First-principles data

Compound & Space group & Case & measured & Functional & Remark & Calculated energy gap [eV] \\
\hline
SnPt$_{3}$S$_{4}$Se$_{4}$ & No. 156 & - & - & r2SCAN+D3(BJ) & - & 0.15 \\
NbGe$_{2}$O$_{6}$ & No. 162 & - & - & DFT-PBEsol & doubtful: a missing or small moment may come from starting with too little spin, or none & 0.00 \\
La$_{4}$Zn$_{4}$Al$_{3}$In & No. 6 & [100] axis strained by -2.25%, remaining dimensions unchanged & - & DFT-HSE06 & - & 0.00 \\
TiPt$_{2}$S$_{5}$Se & No. 156 & +2% biaxial strain parallel to (0001) & - & HSE06+D3(BJ) & - & 0.60 \\
Ti$_{2}$N$_{2}$S & No. 36 & uniaxial strain ε = -2% along [001] & - & DFT-HSE06 & - & 2.19 \\
SrNi$_{2}$O$_{6}$ & No. 162 & constrained to the SrPt$_{2}$O$_{6}$ lattice & - & HSE12 & - & 0.00 \\
Bi$_{2}$InS$_{4}$I & No. 12 & +1.5% biaxial strain parallel to (001) & - & DFT-PBEsol & - & 1.43 \\
C$_{6}$H$_{16}$O$_{14}$ & No. 2 & - & - & DFT-r2SCAN & - & 5.61 \\
Sr$_{2}$Sc$_{2}$O$_{5}$ & No. 123 & uniaxial strain ε = -2% along [100] & - & DD-RSH-CAM & - & 4.86 \\
orthorhombic Ta$_{3}$N$_{5}$ & - & under biaxial strain of +1% in the (100) plane, other dimensions fixed & - & DFT-r2SCAN & - & 1.62 \\
C$_{2}$Cl$_{16}$Si$_{6}$ & No. 2 & under 1.5 GPa pressure & - & DFT (LDA) & - & 4.17 \\
reidite (ZrSiO$_{4}$) & - & - & ZrSiO4 (amorphous): band gap = 6.0 eV & DFT-HSE06 & - & 6.05 \\
MoWS4 & P-6m2 & - & MoWS4 (alloy, P63/mmc): band gap = 1.4 eV (photoluminescence at ambient conditions) & PBEsol+DMFT & - & 0.90 \\
NaAgTa$_{2}$N$_{4}$ & No. 1 & - & - & DFT-HSE06 & - & 2.65 \\
LaVO$_{3}$ & No. 74 & - & LaVO3 (Pnma): optical gap = 1.0 eV (indirect absorption edge, approximate) & DFT-PBEsol & - & 0.00 \\
RhNiPt2Al4 & Imm2 & -1.6% uniaxial strain along [010] & - & DFT-HSE06 & - & 0.00 \\
SbIn$_{3}$Se$_{6}$ & No. 11 & - & - & DFT-HSE06 & - & 1.71 \\
Sc5RhCu4 & P4/mmm & - & - & DFT-r2SCAN & - & 0.00 \\
SO$_{2}$ & No. 41 & under 1 GPa pressure & - & TM & - & 2.79 \\
YSc$_{2}$InN & No. 123 & +1.5% biaxial strain parallel to (100) & - & DFT-r2SCAN & - & 0.00 \\
ZrTi2V6 & C2/m & on the lattice of ZrTi2Nb6 & - & DFT-PBEsol & - & 0.00 \\
C40 TiSi2 & P6222 & +1% uniaxial strain along [1-100] & unstrained TiSi2 (Fddd): band gap = 0 eV (a metal, no gap) & DFT-r2SCAN & - & 0.00 \\
C$_{10}$H$_{8}$N$_{2}$S$_{2}$ & No. 14 & - & - & DFT (LDA) & - & 2.80 \\
CaPdP & No. 26 & - & - & PBEsol+DMFT & - & 0.00 \\
V$_{5}$W$_{3}$Pd$_{4}$ & No. 44 & - & - & AM05 & - & 0.00 \\
MgCd$_{2}$HgSTe$_{3}$ & No. 6 & constrained to the MgZn$_{2}$HgSTe$_{3}$ lattice & - & DFT-r2SCAN & - & 0.54 \\
Ga$_{4}$Al$_{2}$N$_{5}$P & No. 8 & - & - & DFT-r2SCAN & - & 0.40 \\
Sb2S2Se & R-3m & - & Sb2S2Se (alloy, Pnma): band gap = 1.42 eV (film, optical transmission) & SCAN+rVV10 & - & 0.54 \\
Cd5HgS3TeSe2 & Cm & -1.6% biaxial strain in the (001) plane & - & GW (G0W0 from r2SCAN) & - & 1.07 \\
SrCaSnGeSe$_{4}$ & No. 2 & - & - & HISS & doubtful: the cells may differ in a second way, such as a distortion that only some of them made, so their differences needn't come from the stated change & 1.51 \\
Li$_{2}$FeAlO$_{4}$ & No. 31 & - & - & DFT-HSE06 & - & 4.52 \\
YCuSTe & P21/c & - & - & DFT-r2SCAN & - & 0.71 \\